Simulation summary

Experiment gives Ga0.75Al0.25As (alloy, F-43m) a band gap of 1.81 eV (film, 300 K, direct, reflectivity).
Task: estimate the GLLB-SC result for orthorhombic ordered Ga$_{0.75}$Al$_{0.25}$As (#25) (+3% uniaxial strain along [100], other dimensions held).
Answer: theoretical minimum vertical band gap 1.103 eV

Task: estimate the DFT-PBE result for monoclinic ordered Ta$_{0.5}$Nb$_{0.5}$P (#12).
Answer: calculated density 8.395 g/cm³, average nearest-neighbour interatomic distance 2.461 Å, a-axis lattice constant 12.02 Å, cell length b 3.490 Å, length of lattice vector c 6.368 Å and β (conventional cell) 95.94 deg

Q: What does GLLB-SC give for cubic sodium hexafluorobismuthate (#225) (on the lattice of NaSbF6) (remark: doubtful: the pseudopotential, basis or grid may have caused an error)?
A: The orientationally averaged effective hole mass (harmonic average) is 2.292 m_e.

Q: What does DFT-PBE give for orthorhombic RuNiCu$_2$ intermetallic (#25)?
A: The average volume per atom is 12.3 A^3/atom.

Task: estimate the DFT-PBEsol result for an isolated sheet of Sn$_3$HfSe$_6$S$_2$ (+1.5% biaxial strain in its plane).
Answer: total energy per atom referenced to zero strain 3.864 meV atom⁻¹ and average in-plane stress σ$_{2D}$ (+ tensile, − compressive) 1.084 N/m

Q: What does GFN1-xTB (tight binding) give for cubic ordered Si$_{0.625}$Ge$_{0.375}$ (#215) (at 2 GPa) (remark: without LO-TO splitting)?
A: The maximum zone-center phonon frequency (no LO-TO splitting) is 432 cm-1.

Q: What does DFT-PBE give for trigonal InNaB$_2$C$_2$ (#164) (at 6 GPa)?
A: The D(E) averaged from about 0.2 eV below to about 0.2 eV above E$_F$ is 0.204 states/eV per atom.

Q: What does HSE06@PBE give for KAlO2 (Fd-3m)?
A: The theoretical bandgap is 4.50 eV.

Task: estimate the DFT-PBE result for trigonal NbVCN (#156).
Answer: D(E) averaged from about 0.2 eV below to about 0.2 eV above E$_F$ 0.526 states/eV per atom and ⟨v$_F$⟩ 3.463 10⁵ m/s

In the lab, SiC (4-layer polytype, P63mc) shows a Young's modulus of 440 GPa (ceramic, mixed 4H/6H, powder with 0.22 wt% O, 3.19 g/cm3). In the lab, SiC (phase not stated) shows a shear modulus of 183 GPa (ceramic, pressureless sintered, density 3163 kg/m3).
Task: estimate the DFT-PBE result for trigonal silicon carbide (#156).
Answer: Voigt–Reuss–Hill shear modulus 184.1 GPa, E$_{VRH}$ 429.2 GPa and energy per atom referenced to the P63mc structure 0.99 meV atom⁻¹

Task: estimate the SevenNet-l3i5 (machine-learned potential) result for Cr2Ga (I4/mmm).
Answer: average volume per atom 12.6 A^3/atom

Q: What does MEAM (force field) give for Fe2Co2Ni (R3m)?
A: The incompressibility is 192 GPa.

Q: What does PBE+D3(BJ) give for WBiBr (P-6m2)?
A: The average volume per atom is 22.6 A^3/atom.

Task: estimate the DFT-PBEsol result for rhombohedral K$_4$AsF (#166) (on the lattice of Rb4AsF).
Answer: average nearest-neighbour interatomic distance 2.858 Å and mean distance between the K site and its first-shell neighbors 3.419 Å

Q: What does MACE-MPA-0 (machine-learned potential) give for In2GeSiO7 (Cm) (+1.5% biaxial strain in the (001) plane)?
A: The average volume per atom is 13.1 A^3/atom.

Q: What does DFT (LDA) give for cubic CsGeBr3 (Pm-3m)?
A: The incompressibility is 31 GPa.

Q: What does DFT-PBE give for triclinic Ti$_2$ZrSiO$_8$ (#2)?
A: The calculated density is 4.494 g/cm³, the average nearest-neighbour interatomic distance is 1.880 Å, the a-axis lattice constant is 4.627 Å, the cell length b is 5.459 Å, the length of lattice vector c is 5.471 Å and the avg. NN distance at the Si site (6 neighbors) is 1.836 Å.

Task: estimate the PET-OMAD-S (machine-learned potential) result for hexagonal yttrium gallium germanide YGaGe (#189).
Answer: stiffness matrix element C44 37.78 GPa

Q: What does DFT-PBE give for tetragonal Ni$_4$SiAs$_8$ (#88)?
A: The a-axis lattice constant is 11.60 Å and the length of lattice vector c is 6.614 Å.

Task: estimate the PBE0@PBE result for In5AlN6 (Cm) (+1.5% uniaxial strain along [100]) (remark: doubtful: the smearing may have much effect on the result).
Answer: theoretical minimum vertical band gap 1.597 eV

Measurements on CaTiO3 (Pnma) find a volume of 11.17 Å³/atom (diffraction).
Q: What does MACE-MPA-0+D3(BJ) (machine-learned potential) give for cubic perovskite calcium titanate?
A: The average volume per atom is 11.5 A^3/atom.

Task: estimate the hybrid DFT (HSE06) result for an isolated sheet of ZrSeTe (remark: doubtful: this k-mesh is coarse for a metal).
Answer: ionisation energy 5.17 eV

Task: estimate the HSE06@PBE result for BaAl2ZrO6 (P4/mmm).
Answer: theoretical bandgap 3.60 eV

Task: estimate the DFT-PBE result for tetragonal ordered PbS$_{0.5}$Se$_{0.5}$ (#123).
Answer: average volume per atom 28.6 A^3/atom

In experiments on BaTiS3 (P63/mmc), the volume is 22.92 Å³/atom (diffraction).
Task: estimate the DFT (LDA) result for orthorhombic barium titanium sulfide (#38).
Answer: average volume per atom 21.1 A^3/atom

Task: estimate the DFT-PBEsol result for a sheet of ZrSnS4.
Answer: theoretical minimum vertical band gap 0.853 eV

Q: What does DFT-PBEsol give for cubic lithium tungsten oxide Li$_3$W$_4$O$_{12}$ (#229)?
A: The softest optical mode frequency at q = 0 (negative if unstable) is -173.9 cm-1.

Task: estimate the PET-MAD-S 1.6 (machine-learned potential) result for orthorhombic TaZrSiGe (#47).
Answer: average volume per atom 17.4 A^3/atom

Task: estimate the PBE+D3 result for trigonal Cd$_6$S$_2$Se$_3$Te (#157).
Answer: orientationally averaged effective hole mass (harmonic average) 0.234 m_e

Task: estimate the DFT-PBEsol result for tetragonal barium lead hafnium oxide Ba$_2$PbHfO$_6$ (#123).
Answer: average electron effective mass 0.20 m_e

Q: What does BLYP give for cubic RbCdF3 (Pm-3m)?
A: The theoretical bandgap is 3.12 eV.

Task: estimate the DFT (r2SCAN) result for tetragonal barium titanium tin oxide Ba$_2$TiSnO$_6$ (#123) (+2% biaxial strain in the (001) plane).
Answer: theoretical minimum vertical band gap 2.405 eV